Calculated properties

Q: What does r2SCAN+U give for CsLaCoO4 (cesium lanthanum cobalt oxide) (P21/m, no. 11)?
A: The energy offset ΔE to the next same-spin valence band is 0.01 eV.

Task: estimate the r2SCAN+rVV10 result for rock-salt PbTe (Fm-3m, no. 225).
Answer: mean atomic volume 34.2 Å³/atom
As measured, PbTe (Fm-3m) has a volume of 33.61 Å³/atom (298 K, diffraction).

Q: What does r²SCAN give for CaZrPt2Ga2 (P-3m1)?
A: The optical reflectivity R at 450 nm is 49 %, the optical reflectivity R at 550 nm is 41 %, the optical reflectivity R at 633 nm is 44 % and the optical reflectivity R at 650 nm is 46 %.

Q: What does r²SCAN give for In(SH)S (Pmn21, no. 31)?
A: The energy offset between the first and second valence bands is 0.17 eV.

Q: What does r²SCAN give for the 121Sb Mössbauer spectrum of Pd15Zn4Sb (palladium zinc antimonide) (P4/mmm, no. 123)?
A: The Sb isomer shift δ (vs. InSb) is 0.26 mm/s, the signed quadrupole coupling constant (QCC) of Sb is -0.83 mm/s, the principal EFG component Vzz at the Sb site is 1.90 ×10²¹ V/m² and the EFG asymmetry parameter η at the Sb site is 0.00.

Q: What does r²SCAN give for MgZnSnF6 (P312)?
A: The effective mass of electrons is 0.64 m_0.

Task: estimate the r²SCAN result for Pa2Ir6B (protactinium iridium boride) (Fm-3m, no. 225).
Answer: Pa 6d orbital occupancy per atom 3.2, EF-referenced center of mass of the occupied Pa 6d partial DOS -4.32 eV, Pa 5f orbital occupancy per atom 1.7, EF-referenced center of mass of the occupied Pa 5f partial DOS -2.82 eV, Ir 5d orbital occupancy per atom 7.8 and EF-referenced center of mass of the occupied Ir 5d partial DOS -3.64 eV

Q: What does HSE06 give for BaLaCrTiO6 (F-43m, no. 216)?
A: The largest magnitude of the magnetisation integrated over one Cr-centred atomic sphere is 2.40 Bohr magnetons.

Task: estimate the r²SCAN result for Bi2MgRhO6 (bismuth magnesium rhodium oxide) (P21/c, no. 14).
Answer: formation energy -1.50 eV/atom

Task: estimate the r2SCAN+rVV10 shifted to the HSE06 gap result for Ho2CdS4 (Fd-3m).
Answer: α_direct at λ = 589 nm 0.48 per μm and maximum theoretical PV efficiency for a 0.5-micrometer-thick absorber (direct absorption only) 12.6 %

Task: estimate the r2SCAN+rVV10 result for LiSc2Br6 (lithium scandium bromide) (C2/c, no. 15).
Answer: shortest Sc–Br bond length 2.60 Å and shortest Li–Br bond length 2.68 Å

Q: What does r2SCAN+rVV10 give for GeS (I4/m)?
A: The electron DOS mass mde is 2.5 m_0, the effective density of states in the conduction band at room temperature is 9.8e+19 cm⁻³, the energy separation between the two lowest conduction bands is 0.51 eV, the mh is 1.2 m_0, the mdh* is 5.5 m_0 and the effective density of states in the valence band at room temperature is 3.3e+20 cm⁻³.
As measured, GeS (orthorhombic layered, Pnma) has a hole mass of 2.44 m_e (along c, 77 K, ARPES).